When intermetallic Ta$_{5}$V$_{5}$Cu$_{2}$ [Pmma] (superlattice period 2 + 2) is calculated with PET-OMAD-S (machine-learned potential), the ΔE$_{f}$ is 0.1 eV atom⁻¹. We ran evGW0@r²SCAN on LaYAl2O6 [P4/mmm] (2 + 2 superlattice) (remark: doubtful: the result may have an error that comes from the set-up or the analysis) and found that its absorption edge at α = 10 μm⁻¹ is 6.590 eV, its refractive index at a wavelength of 193 nm is 2.603 and its extinction coefficient at 193 nm is 0.058. When V2Co3Rh3 [R-3m] (1 + 1 superlattice) is calculated with vdW-DF3-opt2, the N(E) within ~0.4 eV of E$_{F}$ is 0.917 states/eV per atom. We ran PET-OMat-S (machine-learned potential) on L12 TiPt$_{3}$ [Pm$\bar{3}$m] and found that its ΔE$_{f}$ is -0.9 eV atom⁻¹. We ran DFT-r2SCAN on CdHgSe$_{2}$ (cadmium mercury selenide) [P$\bar{4}$m2] (superlattice period 2 + 2) and found that its theoretical density is 6.674 g/cm³, its mean nearest-neighbor separation is 2.666 Å, its cell length a is 4.364 Å, its unit cell dimension c is 12.30 Å, its average nearest-neighbor distance around Cd (CN = 4) is 2.660 Å and its average nearest-neighbor distance around Hg (CN = 4) is 2.680 Å. We ran r²SCAN+rVV10 on NbSeS [R3m] (superlattice period 1 + 1) and found that its N(E) within ~0.4 eV of E$_{F}$ is 0.533 states/eV per atom. When Zr$_{2}$WSiGe [Pmc2$_{1}$] (superlattice period 2 + 2) is calculated with PET-MAD-S 1.6 (machine-learned potential), the Hill shear modulus is 106.8 GPa, the aggregate Young's modulus Y (VRH) is 259.2 GPa, the frequency of the highest optical mode at Γ in the computed cell is 384.5 cm^-1, the Poisson's ratio (Hill) is 0.213, the polycrystalline P-wave velocity is 5.724 km/s and the transverse wave speed c$_{T}$ in a polycrystalline solid is 3.456 km/s. When intermetallic PdRu [P$\bar{6}$m2] (superlattice period 1 + 1) is calculated with DFT-HSE06, the mean atomic volume is 14 Å³/atom. We ran optB86b-vdW on intermetallic Ba$_{2}$Mg$_{4}$CoPt [C2/m] (superlattice period 2 + 2) (remark: doubtful: it includes the strain energy of another functional's geometry) and found that its ΔE$_{f}$ is -0.2 eV atom⁻¹. We ran DFT-PBEsol on intermetallic Co$_{3}$Pt [I4/mmm] and found that its mean atomic volume is 12 Å³/atom. When LaBrClI [Pm] (superlattice period 1 + 1) is calculated with MACE-MPA-0 (machine-learned potential), the Hill shear modulus is 12.66 GPa, the aggregate Young's modulus Y (VRH) is 32.01 GPa, the frequency of the highest optical mode at Γ in the computed cell is 192.0 cm^-1, the Poisson's ratio (Hill) is 0.264, the polycrystalline P-wave velocity is 2.874 km/s and the transverse wave speed c$_{T}$ in a polycrystalline solid is 1.628 km/s. When intermetallic CoFeAl$_{4}$ [P4/mmm] is calculated with DFT-r2SCAN, the N(E) within ~0.4 eV of E$_{F}$ is 0.191 states/eV per atom, the spin polarization around the Fermi energy is 70.85 % and the maximum site-projected spin moment is 0.921 Bohr magnetons. We ran DFT-PBEsol on intermetallic BaSrIr$_{2}$ [Pmc2$_{1}$] and found that its mean atomic volume is 28 Å³/atom. When K$_{2}$FeRuO$_{6}$ (potassium iron ruthenium oxide) [Fm$\bar{3}$m] (superlattice period 1 + 1) is calculated with CHGNet 0.3.0 (machine-learned potential), the B$_{0}$ is 126 GPa. We ran DFT-HSE06 on intermetallic SrEu$_{2}$Bi$_{2}$ [P$\bar{3}$m1] and found that its maximum site-projected spin moment is 6.734 Bohr magnetons. When monoclinic magnesium tungsten oxide is calculated with r²SCAN+rVV10, the conduction-band effective mass is 2.22 m₀. When intermetallic MnCu$_{5}$ [Amm2] is calculated with HISS (remark: not the ground state), the theoretical VBM–CBM gap is 0.0 eV. When Co$_{2}$HfSiGe [I4mm] (superlattice period 1 + 1) is calculated with DFT-r2SCAN, the ΔE$_{f}$ is -0.5 eV atom⁻¹. When intermetallic W$_{2}$IrPt [P2/m] (superlattice period 4 + 4) is calculated with SevenNet-0 (machine-learned potential), the ΔE$_{f}$ is -0.4 eV atom⁻¹. We ran DFT-HSE06 on intermetallic Be$_{8}$CoIrAl$_{2}$ [P$\bar{4}$m2] (superlattice period 2 + 2) and found that its mean atomic volume is 9 Å³/atom. When cadmium cyanamide [R$\bar{3}$m] is calculated with DFT (LDA), the mean atomic volume is 13 Å³/atom. When CdCN2 (R-3m) is measured, the volume is 13.10 Å³/atom (diffraction). When Bi$_{2}$Se$_{2}$ICl [P3m1] (superlattice period 1 + 1) is calculated with DFT (LDA), the conduction-band effective mass is 0.37 m₀. We ran PET-MAD-S 1.6 (machine-learned potential) on AgAuGa$_{2}$S$_{4}$ (silver gold gallium sulfide) [P222$_{1}$] (superlattice period 2 + 2) and found that its ΔE$_{f}$ is -0.6 eV atom⁻¹. When intermetallic La$_{4}$MgAgPb$_{2}$ [P4/mmm] (superlattice period 3 + 3) is calculated with DFT-HSE06, the ΔE$_{f}$ is -0.5 eV atom⁻¹.